crystal; space group; case; experiment; theory; remark; result
rhombohedral AuK5Sb2; R-3m; -; -; DFT-r2SCAN; -; CBM effective mass 0.23 m₀
K2NbAsO6; Fm-3m; -; -; PET-OMAD-S (machine-learned potential); -; atomic volume 11.6 Å³/atom
tetragonal AgMnSc2C; P4/mmm; -; -; MACE-MPA-0 (machine-learned potential); -; "Hill shear modulus 47.18 GPa; E_VRH 116.8 GPa; Poisson's ratio from the Hill-averaged bulk and shear moduli 0.238; longitudinal wave speed c_L in a polycrystal 4.970 km/s; polycrystalline transverse sound velocity 2.913 km/s; Debye characteristic temperature from elastic data 383.1 K"
tetragonal AlGa2P2As; I-4m2; -; -; GFN1-xTB (tight binding); -; bulk modulus K 65 GPa
triclinic AlTlZnSe3Te; P1; biaxial ε_∥ = -1.5%, (001) plane; -; B3LYP; -; atomic volume 29.3 Å³/atom
tetragonal ordered Sr0.5Ca0.5O; P4/mmm; at 8 GPa; -; PET-OMAD-S (machine-learned potential); -; "lowest zone-center optical phonon frequency (negative if imaginary) 143.3 1/cm; lattice thermal conductivity (κ_xx + κ_yy + κ_zz)/3 at 300 K 11.11 W/m·K; phonon thermal conductivity κ_ph in the plane normal to c at 300 K 12.03 W/m·K; c-axis lattice thermal conductivity at 300 K 9.280 W/m·K; κ_l,avg (300 K, no isotope scattering) 11.22 W/m·K"
orthorhombic ordered In0.5Ga1.5PBi; Amm2; -; -; DFT-r2SCAN; -; "mass per unit volume 6.153 g/cc; mean distance to the closest neighbouring atom 2.527 Å; unit cell dimension a 4.247 Å; b-axis length 8.401 Å; length of lattice vector c 12.16 Å; average of the 4 shortest interatomic distances from the Bi site 2.723 Å"
trigonal ordered VS1.5Te0.5; P3m1; -; -; PBEsol+DMFT; -; "largest paramagnetic-state d-shell local moment at long times 0.861 Bohr magnetons; max. instantaneous d moment 2.024 Bohr magnetons; ratio of the quasiparticle effective mass to the band mass 1.701"
rhombohedral Pb2SeBr2; R-3m; -; -; DFT (LDA); doubtful; "ε_∞ (isotropic average) 8.592; orientationally averaged refractive index in the long-wavelength limit 2.931"
orthorhombic Li2GeSe3; Imm2; -; -; PET-MAD-S 1.6 (machine-learned potential); -; lowest zone-center optical phonon frequency (negative if imaginary) 50.67 1/cm
Zn2GeO4; Cmc21; -; Zn2GeO4 (willemite, R-3): band gap = 4.6 eV; DFT-HSE06; -; theoretical bandgap energy 3.27 eV
tetragonal CoCu2Ba2O2Se2; I4/mmm; -; -; DFT-PBEsol; -; "DOS near E_F (about ±0.2 eV) 0.442 states/eV per atom; DOS spin polarization near E_F -57.48 %; largest single-site spin moment (m_max) 1.812 Bohr magnetons"
KSnF3; P21/m; -; -; EV93; -; CBM effective mass 0.87 m₀
tetragonal ZnAgLi2; P4/mmm; at 6 GPa; -; DFT-r2SCAN; -; atomic volume 13.4 Å³/atom
tetragonal perovskite strontium hafnium oxide; -; biaxial ε_∥ = +1.5%, (110) plane; -; PET-OMat-S (machine-learned potential); -; "E_strained − E_unstrained 6.906 meV/atom; average of the two in-plane principal stresses (tension taken as positive) 5.162 GPa"
SrBa3S4; Cmmm; -; -; MACE-MPA-0 (machine-learned potential); -; "Hill shear modulus 26.80 GPa; E_VRH 66.80 GPa; Poisson's ratio from the Hill-averaged bulk and shear moduli 0.246; longitudinal wave speed c_L in a polycrystal 4.448 km/s; polycrystalline transverse sound velocity 2.580 km/s; Debye characteristic temperature from elastic data 267.5 K"
hexagonal GdCsO2; P6_3/mmc; -; -; RS-DDH; -; theoretical bandgap energy 4.49 eV
Cd3Al2GaSb3Te3; Cm; -; -; PET-MAD-S 1.6 (machine-learned potential); -; atomic volume 32.1 Å³/atom
tetragonal ordered NaBa0.5Sr0.5P; P-4m2; -; -; DFT-PBEsol; -; atomic volume 30.0 Å³/atom
hcp metallic silver; -; -; volume = 17.81 Å³/atom (diffraction); mBEEF; -; atomic volume 17.5 Å³/atom
tetragonal germanium(IV) selenide; I-42d; under biaxial strain of +3% in the (110) plane, other dimensions fixed; unstrained GeSe2 (phase not stated): refractive index = 2.65 (at 589 nm, least principal value); DFT-PBEsol; -; "lowest zone-center optical phonon frequency (negative if imaginary) 41.96 1/cm; ε_∞ (isotropic average) 7.641; orientationally averaged refractive index in the long-wavelength limit 2.764"
tetragonal RhTa2Si2; P4/mbm; -; -; DFT-PBEsol; -; atomic volume 14.6 Å³/atom
orthorhombic CdAgSr2; Amm2; -; -; PET-OMAD-S (machine-learned potential); -; formation energy -0.27 eV/atom
orthorhombic W2VTi; Cmmm; -; -; DFT-r2SCAN; -; resistivity ρ at 300 K 18.3 μΩ-cm